hexagonal indium sulfide InS (No. 187) was studied in r2SCAN+rVV10, where its calculated band gap equals 1.2 eV. As measured, InS (orthorhombic, Pnnm) has a band gap of 2.11 eV (single crystal, 10 K, optical absorption).

monoclinic lithium rhodium uranium sulfide Li3Rh2US6 (No. 12) was studied in HSE06, where its calculated band gap equals 0.4 eV.

Within HSE06, rhombohedral RbCo2SbCl8 (No. 148) is found to have a calculated band gap of 3.8 eV.

RbCaCdBr5 (C2/c) was studied in r2SCAN+rVV10, where its calculated band gap equals 3.9 eV.

Within r2SCAN, tetragonal Mn-Ag-Al compound MnAgAl2 (No. 123) is found to have a calculated band gap of 0.0 eV.

rhombohedral FrLuPo2 (No. 166) was studied in HSE06, where its calculated band gap equals 1.6 eV.

Ba3Sr2 (P21/m) was studied in r2SCAN, where its calculated band gap equals 0.0 eV.

monoclinic calcium copper oxide Ca5CuO6 (No. 12) was studied in HSE06, where its calculated band gap equals 3.0 eV.

monoclinic C14H6F8Si (No. 15) was studied in HSE06, where its calculated band gap equals 3.7 eV.

Cs3RbCo2Br8 (P-3m1) was studied in HSE06, where its calculated band gap equals 4.2 eV.

Within HSE06, monoclinic ZrPO4 (No. 8) is found to have a calculated band gap of 4.7 eV.

monoclinic potassium sodium lanthanum chloride KNaLaCl5 (No. 15) was studied in r2SCAN+rVV10, where its calculated band gap equals 5.0 eV.

Within HSE06, Fe6NiGe6 (Immm) is found to have a calculated band gap of 0.0 eV.

Within HSE06, monoclinic lanthanum rhenium oxide La3Re2O10 (No. 12) is found to have a calculated band gap of 1.3 eV.

Within r2SCAN+rVV10, triclinic barium silver telluride BaAg2Te2 (No. 2) is found to have a calculated band gap of 1.3 eV.

ScAlO3 perovskite (No. 62) was studied in HSE06, where its calculated band gap equals 6.6 eV.